Simulation summary

crystal & symmetry & system & method & remark & result & observed \\
\hline
MgCdTe2 & P3m1 & (11-20) surface, 4.6 Å film & r2SCAN & - & IP 6.07 eV & - \\
cubic BaSnO3 & Pm-3m & - & LDA & - & V/N 13.6 Å³/atom & volume 13.87 Å³/atom (diffraction) \\
β-GaSe & P63/mmc & Cl substituting for Se, under +2.4% of biaxial strain in the (0001) plane, 1 in 16 & r2SCAN+D3(BJ) & doubtful: the moment doesn't fit the electron count, so bands are partly filled on this k-mesh & calculated widest gap in the density of states around EF 0.500 eV; calculated highest occupied to lowest unoccupied eigenvalue gap 0.000 eV & undoped GaSe (hexagonal, P63/mmc): band gap 2.04 eV \\
Bi2Te2Se & R-3m & - & PBE+D3(BJ) & - & ΔHf -0.30 eV/atom & formation enthalpy -112 kJ/mol \\
eta-AuSn4 & Ccce & (001) surface, slab thickness = 13.3 Å & PBE & - & electron work function 4.23 eV & - \\
ordered HfSe0.5S1.5 & Cm & - & PET-MAD-S 1.6+D3(BJ) (machine-learned potential) & - & shear modulus (VRH average) 23.72 GPa; Hill-averaged Young's modulus 58.26 GPa; highest zone-center phonon frequency of the computed cell 319.5 cm-1; alloy formation enthalpy from the P-3m1 parent compounds HfS2 and HfSe2 3.297 meV/atom & - \\
ThCr2Si2-type YIr2Si2 & - & neutral Si-on-Ir antisite, 25-atom supercell, referenced to the pure elements & PET-MAD-S 1.6 (machine-learned potential) & - & energy of formation 2.56 eV & - \\
ordered Sn0.25Si0.75SSe & - & two-dimensional structure & r2SCAN & - & electron effective mass 0.21 m_0 & - \\